[DFT-PBE] Ru4GeSi [P-6m2], at 6 GPa (remark: doubtful): net magnetic moment = 0.2 μB per atom
[DFT-r2SCAN] 3C-SiC [F-43m]: volume = 10 Å³ per atom [measured: volume 10.35 Å³/atom (diffraction)]
[MACE-MPA-0 (machine-learned potential)] InGaAl2O6 [R3], -3.6% biaxial strain in the (10-10) plane: volume = 10 Å³ per atom
[HSEsol] Sr2TiSnO6 [Amm2]: calculated band gap = 3.9 eV
[PET-MAD-S 1.6+D3(BJ) (machine-learned potential)] GeSi2N4 [Cc], -1.6% uniaxial strain along [010]: volume = 10 Å³ per atom
[DFT-r2SCAN] Na5LiS6 [Amm2]: mean electron effective mass = 0.39 electron masses
[WC] Ti2NbN3 [Immm]: density of states within about 0.2 eV of the Fermi level = 0.439 states/eV per atom
[DFT-r2SCAN] Ge2SiN4 [Cc] (remark: doubtful): hole mass (harmonic mean over directions) = 1.304 m_e
[DFT-r2SCAN] Ca2SnPbO6 [Fm-3m], on the lattice of Sr2SnPbO6: mean distance to the nearest neighbour = 2.221 Å, mean distance from the Ca site to its 12 nearest neighbours = 2.935 Å
[DFT (LDA)] W2MoGeSi5 [Fmm2], +2.4% biaxial strain in the (001) plane, other dimensions held: calculated band gap = 0.0 eV
[DFT-PBEsol] HfZr2SiN2 [Amm2]: density of states within about 0.2 eV of the Fermi level = 0.531 states/eV per atom
[MACE-MPA-0 (machine-learned potential)] WCoCu [P3112]: elastic constant C44 = 46.61 GPa, Poisson's ratio (Hill average) = 0.368, longitudinal speed of sound in a polycrystal = 4.895 km/s, transverse speed of sound in a polycrystal = 2.236 km/s, elastic Debye temperature = 320.9 K
[DFT-r2SCAN] Hf3Ti2Ga3 [P63/mcm]: lattice constant a = 7.822 Å, lattice constant c = 5.443 Å, density = 9.678 g/cm³, mean distance to the nearest neighbour = 2.722 Å, shortest distance from Ti to its first shell of neighbours = 2.721 Å, longest distance from Ti to its first shell of neighbours = 2.753 Å
[EAM (force field)] Al2Cu [P4/mmm]: lowest optical phonon at the zone centre (negative if imaginary) = 77.69 cm⁻¹
[DFT-PBEsol] CsTlFBr [P4mm]: calculated smallest direct gap = 2.682 eV
[DFT-PBE] TiO2 [P4_2nm] (remark: doubtful): mean distance to the nearest neighbour = 1.925 Å
[DFT-PBEsol] Ti5Ge3 [P63/mcm], -3% biaxial strain in the (11-20) plane: strain normal to the (11-20) plane = 2.048 %
[DFT-PBEsol] MnCoPt6 [P4/mmm], +6.75% shear strain between [001] and [100]: mean distance to the nearest neighbour = 2.628 Å, shortest distance from Pt to its first shell of neighbours = 2.622 Å, longest distance from Pt to its first shell of neighbours = 2.844 Å
[SevenNet-0 (machine-learned potential)] Ag3AsO3 [R3c], +2% biaxial strain in the (0001) plane, other dimensions held: energy relative to the unstrained cell = 4.426 meV/atom, mean in-plane stress, positive in tension = 2.289 GPa
[DFT-HSE06] B2PN, sheet, -0.8% uniaxial strain along a shortest lattice vector: electron affinity = 2.8 eV
[PBEsol+D3] CdI2, freestanding sheet, -1.5% biaxial strain in its plane (remark: without LO-TO splitting): highest zone-center phonon frequency = 167 cm⁻¹
[DFT (LDA)] Na2ZnS2 [P2_1/c]: calculated smallest direct gap = 2.396 eV
[DFT-PBEsol] Ga2AlAs2Sb [Imm2], +2.25% uniaxial strain along [100], other dimensions held: calculated smallest direct gap = 0.242 eV
[DFT-PBEsol] zinc-blende InSb [F-43m], +2% biaxial strain in the (001) plane: calculated band gap = 0.0 eV [measured: unstrained InSb (ZnS type, F-43m): band gap 0.17 eV (298 K)]